Within DFT-PBE, Ca2FeMoBi4 in P-4m2 (at 1.5 GPa) is found to have a volume of 25.8 Å^3/atom. Ta₃W₂Ru₅ in P2/m (biaxially strained by -2% in the (001) plane) was studied in MACE-MPA-0 (machine-learned potential), where its volume equals 15.3 Å^3/atom. Within DFT-r2SCAN, rock-salt barium monoxide in Fm-3m is found to have a volume of 21.6 Å^3/atom. GaSc₅N₆ in Amm2 was studied in PET-MAD-S 1.6 (machine-learned potential), where its volume equals 13.0 Å^3/atom. Co₂NiRuSi₈ in Pmm2 was studied in DFT-r2SCAN, where its volume equals 13.2 Å^3/atom. Within DFT-PBEsol, Zn₆S₅Se in P3m1 is found to have a volume of 19.8 Å^3/atom. ordered Sc₀.₂₅Al₀.₇₅N in Pm-3m was studied in DFT-PBEsol, where its volume equals 9.2 Å^3/atom. LN in C2/m was studied in DFT (LDA), where its volume equals 11.4 Å^3/atom. Experimentally, LiNbO3 (R3c) has a volume of 10.62 Å³/atom (diffraction). Within DFT-PBEsol, InGaPAs in Pmm2 is found to have a volume of 24.1 Å^3/atom. GaInAsSb in R3m was studied in DFT (LDA), where its volume equals 27.7 Å^3/atom. Within r²SCAN+D3(BJ), germanium(IV) bromide in P2₁/c (biaxially strained by +4.5% in the (001) plane) is found to have a volume of 36.5 Å^3/atom. In the lab, unstrained GeBr4 (P21/c) shows a volume of 34.68 Å³/atom (93 K, diffraction). 19H-carborundum was studied in Vashishta (force field), where its volume equals 10.3 Å^3/atom. When it is measured, the volume is 10.34 Å³/atom (diffraction). ordered MgS₀.₅Se₀.₅ in P3m1 was studied in DFT (LDA), where its volume equals 24.1 Å^3/atom. La2S3 in Pnma (+0.5% biaxial strain in the (001) plane) was studied in DFT-PBE, where its volume equals 25.5 Å^3/atom. In the lab, unstrained La2S3 (Pnma) shows a volume of 25.78 Å³/atom (diffraction). Within DFT-PBEsol, wurtzite gallium(III) antimonide in P6₃mc (-1.5% uniaxial strain parallel to [0001]) is found to have a volume of 28.3 Å^3/atom. Within CHGNet 0.3.0 (machine-learned potential), vanadium(IV) oxide in Fm-3m (at a pressure of 3 GPa) is found to have a volume of 9.1 Å^3/atom. Experiment gives VO2 (P21/c) at ambient pressure a volume of 9.79 Å³/atom (diffraction). Within MACE-MPA-0 (machine-learned potential), AuVC₂O₆ in R-3 (remark: doubtful: it relaxed to a cell whose proportions differ from the given one's by over 8%) is found to have a volume of 11.7 Å^3/atom. Within rSCAN, WMoIrO9 in P4mm (at 12 GPa) is found to have a volume of 12.8 Å^3/atom. Within GFN1-xTB (tight binding), ordered Ge₀.₂Si₀.₈C in R3m is found to have a volume of 11.5 Å^3/atom. Within DFT-PBE, ZrAl₅C₆ in C2/m is found to have a volume of 10.4 Å^3/atom. Within DFT-r2SCAN, ZrAg₅Sn₂ in Pmm2 is found to have a volume of 19.6 Å^3/atom. ZrTaWSi₆ in P2 (-1.5% uniaxial strain parallel to [010]) was studied in PET-MAD-S 1.6 (machine-learned potential), where its volume equals 14.4 Å^3/atom. Ta₂VN₃ in P-62m was studied in MACE-MPA-0 (machine-learned potential), where its volume equals 10.7 Å^3/atom. NaAgIn₂S₄ in C2/m (at a pressure of 1 GPa) was studied in PET-MAD-S 1.6+D3(BJ) (machine-learned potential), where its volume equals 20.0 Å^3/atom.